First-principles data

| formula | space group | theory | remark | result | lab value |
|---|---|---|---|---|---|
| AlMg12Sc5 | P31m, #157 | r²SCAN | the magnetic order is undecided | highest magnetic moment on any atom 0.44 Bohr magnetons; saturation magnetisation μ_0M_s 0.00 T; abs(P(E_F)) 0.00 %; energy of the lowest non-ferromagnetic order relative to the ferromagnetic state 0.0 meV per magnetic atom | - |
| V2YLaO6 | P21/m, #11 | r²SCAN | - | highest magnetic moment on any atom 1.45 Bohr magnetons; saturation magnetisation μ_0M_s 0.00 T; energy of the lowest non-ferromagnetic order relative to the ferromagnetic state -24 meV per magnetic atom | - |
| Ni2La4O9 | P42/nnm, #134 | r²SCAN+U | the magnetic order is undecided | highest magnetic moment on any atom 1.21 Bohr magnetons; saturation magnetisation μ_0M_s 0.12 T; abs(P(E_F)) 100 %; energy of the lowest non-ferromagnetic order relative to the ferromagnetic state 8 meV per magnetic atom | - |
| HgMn6O13 | P-1 | r²SCAN+U | the magnetic order is undecided | highest magnetic moment on any atom 2.70 Bohr magnetons; saturation magnetisation μ_0M_s 0.85 T; energy of the lowest non-ferromagnetic order relative to the ferromagnetic state 0.0 meV per magnetic atom | - |
| V16NiAg8Ca3O48 | P4, #75 | r²SCANh | the magnetic order is undecided | highest magnetic moment on any atom 1.68 Bohr magnetons; saturation magnetisation μ_0M_s 0.02 T | - |
| CrHf15Mg15NaB64 | P6/mmm, #191 | r²SCAN | the magnetic order is undecided | highest magnetic moment on any atom 1.91 Bohr magnetons; saturation magnetisation μ_0M_s 0.02 T; abs(P(E_F)) 2 % | - |
| NbMnCo3Te4 | Cm, #8 | r²SCAN | - | highest magnetic moment on any atom 4.12 Bohr magnetons; saturation magnetisation μ_0M_s 0.00 T; energy of the lowest non-ferromagnetic order relative to the ferromagnetic state -36.6 meV per magnetic atom | - |
| FeO | P-1, #2 | r²SCAN+U+rVV10 | - | highest magnetic moment on any atom 3.43 Bohr magnetons; saturation magnetisation μ_0M_s 0.00 T; energy of the lowest non-ferromagnetic order relative to the ferromagnetic state -47 meV per magnetic atom | FeO (Fm-3m): ordered moment = 4.03 μB (for Fe, for the composition Fe₀.₉₉O, at 8 K, by neutron diffraction, on a powder) |
| Ta13S27 | R3, #146 | r²SCAN+rVV10 | the magnetic order is undecided | highest magnetic moment on any atom 0.27 Bohr magnetons; saturation magnetisation μ_0M_s 0.00 T; abs(P(E_F)) 0.00 %; energy of the lowest non-ferromagnetic order relative to the ferromagnetic state -8 meV per magnetic atom | - |
| Na3MnCr3S8 | R-3m | r²SCAN | the magnetic order is undecided | highest magnetic moment on any atom 3.20 Bohr magnetons; saturation magnetisation μ_0M_s 0.50 T; energy of the lowest non-ferromagnetic order relative to the ferromagnetic state 0.0 meV per magnetic atom | - |
| Fe2Co3Si | P-3m1 | r²SCAN | - | highest magnetic moment on any atom 3.11 Bohr magnetons; saturation magnetisation μ_0M_s 1.89 T; abs(P(E_F)) 34 %; energy of the lowest non-ferromagnetic order relative to the ferromagnetic state 108 meV per magnetic atom | - |
| ZnMo2O4 | Pmma | r²SCAN+U | - | highest magnetic moment on any atom 1.68 Bohr magnetons; saturation magnetisation μ_0M_s 0.00 T | - |
| Nb3FeNd2Ca2O14 | P2/c, #13 | r²SCAN+U | 4f moments left out | highest magnetic moment on any atom 4.03 Bohr magnetons; saturation magnetisation μ_0M_s 0.00 T; energy of the lowest non-ferromagnetic order relative to the ferromagnetic state -8 meV per magnetic atom | - |
| FeTi4Sn3O16 | C2/m | r²SCAN+U | - | highest magnetic moment on any atom 3.40 Bohr magnetons; saturation magnetisation μ_0M_s 0.00 T; energy of the lowest non-ferromagnetic order relative to the ferromagnetic state -4.6 meV per magnetic atom | - |
| Cr3MoGe4 | R3, #146 | PBEsol | - | highest magnetic moment on any atom 1.02 Bohr magnetons; saturation magnetisation μ_0M_s 0.33 T; abs(P(E_F)) 26 %; energy of the lowest non-ferromagnetic order relative to the ferromagnetic state 7 meV per magnetic atom | - |
| Al15OsCo15B | Cm, #8 | r²SCAN | - | highest magnetic moment on any atom 0.78 Bohr magnetons; saturation magnetisation μ_0M_s 0.01 T; abs(P(E_F)) 8 % | - |